{"compound": "wurtzite BN", "system": "+1.2% uniaxial strain along [1-100]", "measured": "unstrained BN (F-43m): volume 5.91 Å³/atom (diffraction)", "method": "GGA-PBE", "V/N [Å³ per atom]": 6.0}
{"compound": "wurtzite AlP", "method": "GFN1-xTB (tight binding)", "V/N [Å³ per atom]": 21.5}
{"compound": "ZrSiC₂", "space_group": "#156", "system": "-2% biaxial strain in the (0001) plane", "method": "DFT-LDA", "V/N [Å³ per atom]": 12.5}
{"compound": "Au₃AsSe₄", "space_group": "#121", "method": "vdW-DF-C09", "V/N [Å³ per atom]": 26.5}
{"compound": "β-Sb₂Te₃", "measured": "Sb2Te3 (R-3m): volume 31.24 Å³/atom (diffraction)", "method": "PET-OMat-S+D3(BJ) (machine-learned potential)", "V/N [Å³ per atom]": 31.1}
{"compound": "Cd2ZnS2Se", "space_group": "Imm2", "method": "PET-MAD-S 1.6 (machine-learned potential)", "V/N [Å³ per atom]": 24.3}
{"compound": "Li₄TaBiNb₂O₁₂", "space_group": "#146", "method": "SevenNet-l3i5 (machine-learned potential)", "V/N [Å³ per atom]": 11.3}
{"compound": "LaPt₄In", "space_group": "#216", "system": "-1% biaxial strain in the (001) plane", "method": "MACE-MPA-0 (machine-learned potential)", "V/N [Å³ per atom]": 19.2}
{"compound": "YCuSe₂", "space_group": "#14", "system": "+3% biaxial strain in the (100) plane", "method": "GGA-PBEsol", "V/N [Å³ per atom]": 20.8}
{"compound": "InAl3As4", "space_group": "Cm", "system": "+2% uniaxial strain along [001]", "method": "GGA-PBEsol", "V/N [Å³ per atom]": 24.3}
{"compound": "YTaO₄", "space_group": "#4", "system": "-2% biaxial strain in the (001) plane", "measured": "unstrained YTaO4 (P2/c): volume 12.21 Å³/atom (diffraction)", "method": "PET-OMat-S+D3(BJ) (machine-learned potential)", "V/N [Å³ per atom]": 11.6}
{"compound": "RbGdTa₂O₇", "space_group": "#123", "method": "PBE+U", "V/N [Å³ per atom]": 15.5}
{"compound": "wurtzite MgTe", "system": "at 3 GPa", "measured": "MgTe (P63mc) at ambient pressure: volume 32.42 Å³/atom (diffraction)", "method": "GGA-PBE", "V/N [Å³ per atom]": 32.0}
{"compound": "TaSbO₅", "space_group": "#6", "method": "PET-OMat-S (machine-learned potential)", "V/N [Å³ per atom]": 14.1}
{"compound": "AuPd₄In₃", "space_group": "#187", "system": "at 5 GPa", "method": "SevenNet-l3i5 (machine-learned potential)", "V/N [Å³ per atom]": 18.3}
{"compound": "Nb2S3Se", "space_group": "P3m1", "method": "GFN1-xTB (tight binding)", "remark": "doubtful: it relaxed to a cell whose proportions differ from the given one's by over 8%", "V/N [Å³ per atom]": 16.5}
{"compound": "Y-123 (YBa₂Cu₃O₇)", "measured": "volume 13.28 Å³/atom (diffraction)", "method": "GGA-PBEsol", "V/N [Å³ per atom]": 13.1}
{"compound": "KNbO3", "space_group": "Pm-3m", "measured": "KNbO3 (P4mm): volume 12.98 Å³/atom (diffraction)", "method": "LAK", "V/N [Å³ per atom]": 13.0}
{"compound": "Mg₂VAu₅B₂", "space_group": "#127", "method": "GGA-PBE", "V/N [Å³ per atom]": 15.6}
{"compound": "NaBiTeSe", "space_group": "#156", "system": "P3m1 order with 67% unlike pairs", "method": "MACE-MPA-0 (machine-learned potential)", "V/N [Å³ per atom]": 39.6}
{"compound": "InGa₄As₅", "space_group": "#82", "method": "MACE-MPA-0 (machine-learned potential)", "V/N [Å³ per atom]": 24.9}
{"compound": "PbZn₄Se₅", "space_group": "#139", "method": "GGA-PBE", "V/N [Å³ per atom]": 21.8}
{"compound": "IrPt₂NiSi₄", "space_group": "#6", "system": "at 4 GPa", "method": "MACE-MPA-0 (machine-learned potential)", "V/N [Å³ per atom]": 14.1}
{"compound": "WMo₃N₄", "space_group": "#156", "system": "+1.6% biaxial strain in the (0001) plane", "method": "PET-OMat-S (machine-learned potential)", "V/N [Å³ per atom]": 10.4}
{"compound": "MgHg₂S₃", "space_group": "#156", "method": "GGA-PBEsol", "V/N [Å³ per atom]": 24.5}
{"compound": "SnGeS₂Se₂", "space_group": "#6", "method": "PBE+D3(BJ)", "V/N [Å³ per atom]": 22.4}
{"compound": "PtCoO₂", "space_group": "#166", "system": "+2% uniaxial strain along [0001]", "method": "PET-OMat-S (machine-learned potential)", "V/N [Å³ per atom]": 10.6}
{"compound": "HfSi", "space_group": "#63", "measured": "HfSi (Pnma): volume 16.97 Å³/atom (diffraction)", "method": "GGA-PBE", "V/N [Å³ per atom]": 20.1}
{"compound": "MoGeSi", "space_group": "I4mm", "method": "r²SCAN", "V/N [Å³ per atom]": 14.2}
{"compound": "PbHfO₂S", "space_group": "#123", "method": "PET-OMat-S (machine-learned potential)", "V/N [Å³ per atom]": 17.7}
{"compound": "MoSeTe", "space_group": "#187", "method": "rev-vdW-DF2", "V/N [Å³ per atom]": 22.8}
{"compound": "NiAs-type NbS", "space_group": "P63/mmc", "measured": "volume 15.42 Å³/atom (diffraction)", "method": "PET-OMAD-S (machine-learned potential)", "remark": "doubtful: it relaxed to a cell whose proportions differ from the given one's by over 8%", "V/N [Å³ per atom]": 15.4}